rVV10 predicts that SnMnS4 (P2/m) has a calculated bandgap energy of 0.00 eV. PET-OMAD-S+D3(BJ) (machine-learned potential) gives Al6P5As (P3m1) a formation energy per atom of -0.48 eV atom⁻¹. PET-OMat-S (machine-learned potential) gives L12 SnPt3 (Pm-3m) (-2% isotropic strain within the (001) plane) an atomic volume of 16.4 Å3/atom. Measurements on unstrained SnPt3 (Pm-3m) find a volume of 16.00 Å³/atom (diffraction). HSE06 gives SnPb4Se2Te3 (R3m) a calculated min. direct gap of 0.615 eV. PBEsol gives CuCsC2 (P4/mmm) an atomic volume of 27.5 Å3/atom. r2SCAN+D3(BJ) predicts that Pt2Ti2S3Se5 (Pm) (+0.75% axial strain in the [001] direction) has a strain energy of 0.065 meV/atom and a uniaxial stress (+ tensile, − compressive) of 0.199 GPa. PBEsol gives GaAlCuS3Br (Cm) (sheared by +4.5% between the [001] and [010] axes) (remark: doubtful) an average ε∞ of 6.231 and a static refractive index n(0) averaged over directions of 2.496. HSE06 gives VLi5O5 (C2/m) a density ρ of 2.891 g cm⁻³, a mean NN distance of 1.890 angstrom, a lattice constant a of 9.318 angstrom, a unit-cell edge length b of 3.860 angstrom, a c of 5.587 angstrom and a β (conventional cell) of 108.8 deg. HSE06 gives CuMoV2 (P4/mmm) a formation energy per atom of 0.10 eV atom⁻¹. HSE06 gives B4CO4 (I-4) an atomic volume of 6.6 Å3/atom. LDA gives InSiTe3 (R-3) a formation energy per atom of -0.21 eV atom⁻¹. PBEsol gives ZnSr2S2F2 (P-4m2) a lowest optical phonon frequency at Γ (imaginary shown as negative) of 89.77 1/cm, an average ε∞ of 4.467, a static refractive index n(0) averaged over directions of 2.114 and an optical anisotropy Δn (ne − no) of -0.193.